First-principles data

P substituting for O in alpha-TeO2 (space group P41212) (3.12% P) was studied in DSH (remark: doubtful), where its calculated widest gap near the Fermi level equals 2.092 eV. Experiment gives undoped TeO2 (P43212) a band gap of 3.69 eV (powder, 295 K, diffuse reflectance). A neutral Au vacancy (V(Au)) in Au3TaSe4 (space group P-43m, #215) (32-atom host supercell) was studied in HSE, where its calculated widest gap near the Fermi level equals 1.330 eV and its calculated gap between filled and empty levels equals 0.000 eV. Within rMS-RPBEl, a (010)-oriented surface of Ti3Ru (space group Immm, #71) (film 4.4 angstroms in thickness) is found to have a density of states within about 0.2 eV of the Fermi level of 1.577 states/eV per atom. Within BEEF-vdW, Pb on the As site (Pb(As)) (site 4 of 6) in BaAs2 (space group Pc, #7) (1 out of 24) (remark: doubtful: it includes the strain energy of another functional's geometry) is found to have a substitution energy of 1.02 eV. The (110) surface of MnRh2Ga (space group Fm-3m) (8.4 Å film) was studied in HSE, where its density of states within about 0.2 eV of the Fermi level equals 0.221 states/eV per atom, its spin polarisation near the Fermi level equals -37.89 % and its largest spin moment on one atom equals 4.416 μB. Ni on the Cu site (Ni(Cu)) in chalcopyrite CuInSe2 (space group I-42d, #122) (1 out of 8) was studied in r2SCAN+rVV10, where its net spin moment of the cell equals 1.074 μB and its largest spin moment on one atom equals 0.822 μB. Within HSE, ordered Sr0.75Ca0.25F2 (space group I4/mmm, #139) is found to have a calculated widest gap near the Fermi level of 9.046 eV and a calculated gap between filled and empty levels of 9.046 eV. Within HSE, Ca4ZnO5 (space group I4, #79) is found to have a calculated smallest direct gap of 4.908 eV. Within HSE, Cl substituting for F (site 3 of 3) in SrCrF5 (space group C2/c) (1 in 20) is found to have a substitution energy of 2.52 eV. Au3Cu2In (space group Cmmm) was studied in GGA-PBEsol, where its formation energy equals -0.08 eV/atom. Within r²SCAN, TiTaCo4Pt2 (space group Pmm2, #25) (remark: doubtful) is found to have a density of states within about 0.4 eV of the Fermi level of 0.476 states/eV per atom, a spin polarisation near the Fermi level of -72.41 % and a largest spin moment on one atom of 1.407 μB. Within r²SCAN, a (010)-oriented surface of BaLa5Sb6 (space group C2/m, #12) (film 13.9 angstroms in thickness) is found to have a density of states within about 0.2 eV of the Fermi level of 0.349 states/eV per atom. A (001) surface slab of Sc6Ag5Sn (~7 Å slab cut parallel to the {110} planes of the cubic parent structure) was studied in v2-sregTM, where its density of states within about 0.2 eV of the Fermi level equals 1.073 states/eV per atom. A sheet of orthorhombic CuGeO3 (space group Pmma) (2 layers) was studied in SCAN+rVV10 (remark: not the ground state), where its ionization energy equals 6.98 eV. Within r²SCAN, a neutral Ga vacancy (V(Ga)) in GaAlBN3 (space group P2_1, #4) (36-atom host supercell) is found to have a mean outward shift of the defect site's first shell of neighbours of 0.156 Å and a largest shift of a host atom of 0.202 Å. Within GGA-PBEsol, Mg2Zn5CdSe8 (space group I-4m2, #119) (long dopant–dopant distance) is found to have an interaction energy of the pair (negative for attraction) of -0.028 eV. Within HSE, a neutral Si vacancy (V(Si)) (site 2 of 2) in ZrTiPt2Si2 (space group P-4m2, #115) (48-atom host supercell) is found to have a calculated widest gap near the Fermi level of 0.673 eV and a calculated gap between filled and empty levels of 0.379 eV. Within SevenNet-l3i5 (machine-learned potential), a (11-20)-oriented surface of SrPdF6 (space group R-3m, #166) (film 14.5 angstroms in thickness) is found to have a surface energy of 0.14 J/m2. Within r²SCAN, Y substituting for Hf in Hf2V2C3 (space group C2/m) (1 in 10) is found to have a substitution energy of 1.36 eV. A (110)-oriented surface of Ta3Nb4Mn (space group P4/mmm, #123) (film 6.8 angstroms in thickness) was studied in r²SCAN, where its spin polarisation near the Fermi level equals -8.92 % and its largest spin moment on one atom equals 3.617 μB. Within HSE, a (110)-oriented surface of Zr2Co3Si4 (space group Cmce, #64) (film 7.2 angstroms in thickness) is found to have a calculated band gap of 0.00 eV. A (10-10)-oriented surface of CuAuO2 (space group P6_3/mmc, #194) (film 5.2 angstroms in thickness) was studied in MACE-MPA-0 (machine-learned potential), where its surface energy equals 0.20 J/m2. Within GGA-PBEsol, CdSbTe2Cl (space group C2/m, #12) is found to have a volume of 30.3 Å³/atom. Within vdW-DF3-opt2, a (010)-oriented surface of Nb2WRuO8 (space group Cmmm, #65) (film 10.3 angstroms in thickness) (remark: doubtful: it includes the strain energy of another functional's geometry) is found to have a surface energy of 1.39 J/m2.